{"compound": "ZrTiSeS3O2", "system": "free-standing 2D crystal, +2% biaxial strain in its plane", "method": "LDA", "calculated smallest direct gap [eV]": 0.815}
{"compound": "orthorhombic Hf2S3Se", "space_group": "Imm2", "method": "HSE06@PBE", "calculated smallest direct gap [eV]": 1.059}
{"compound": "HfGeSi2O8", "space_group": "P3m1", "system": "at 1.5 GPa", "method": "HSE06@PBE", "calculated smallest direct gap [eV]": 6.029}
{"compound": "cubic perovskite cesium lead chloride", "system": "+1.6% biaxial strain in the (111) plane, other dimensions held", "method": "GGA-PBE", "calculated smallest direct gap [eV]": 2.051}
{"compound": "monoclinic Ga7AlP3As5", "space_group": "Cm", "system": "-1.6% biaxial strain in the (001) plane", "method": "GGA-PBE", "calculated smallest direct gap [eV]": 0.965}
{"compound": "tetragonal Sn3Si", "space_group": "P-4m2", "method": "HSE", "calculated smallest direct gap [eV]": 0.270}
{"compound": "monoclinic SrC2N2Se2", "space_group": "C2/c", "method": "GGA-PBEsol", "calculated smallest direct gap [eV]": 3.256}
{"compound": "Ge3N4", "space_group": "P31c", "method": "HSE06@PBE", "calculated smallest direct gap [eV]": 3.767}
{"compound": "trigonal ScGaN2", "space_group": "P3m1", "system": "+1% biaxial strain in the (11-20) plane", "method": "GGA-PBE", "calculated smallest direct gap [eV]": 2.064}
{"compound": "monoclinic yttrium niobate (YNbO4)", "space_group": "P21", "method": "GW (G0W0@PBE)", "calculated smallest direct gap [eV]": 4.242, "measured": "YNbO4 (monoclinic fergusonite, C2/c): band gap 4.55 eV (powder, UV-vis diffuse reflectance)"}
{"compound": "monoclinic SnCO4", "space_group": "Cc", "method": "GGA-PBE", "calculated smallest direct gap [eV]": 2.573}
{"compound": "Sn3Se4S2", "system": "free-standing 2D crystal", "method": "GGA-PBEsol", "calculated smallest direct gap [eV]": 1.283}